First-principles data

DFT-PBEsol predicts that rhombohedral AgBPd2 in R3m, rhombohedral has a formation energy of -0.16 eV/atom.
DD-PBE0 predicts that tetragonal F in I4/m, tetragonal (under an applied pressure of 1 GPa) has a calculated band gap of 12.34 eV.
DFT-PBEsol gives orthorhombic CrIr5 in Cmmm, orthorhombic a net magnetic moment of 0.13 μB/atom.
DFT-PBEsol predicts that tetragonal Fe4HfSi3 in P4/mmm, tetragonal (-2% (001) biaxial strain) (remark: without LO-TO splitting) has a highest zone-center phonon frequency of 438 cm-1.
r2SCAN+D3(BJ)-ATM predicts that trigonal Cs2F6Pd in P-3m1, trigonal (under an applied pressure of 20 GPa) has a static dielectric constant of 4.7.
r2SCAN+D3(BJ) predicts that hexagonal HI2Y in P63/mmc, hexagonal has a formation energy of -1.59 eV/atom.
DFT-PBEsol gives Hf2Al in P-62m a volume of 19.8 Å³/atom.
As measured, unstrained CoMnNiSn (F-43m) has a saturation moment per atom of 1.2 μB (5 K, magnetisation isotherm to 50 kOe). WC predicts that cubic CoMnNiSn in F-43m, cubic (using the MnCoNiAl cell parameters) has a net magnetic moment of 1.05 μB/atom.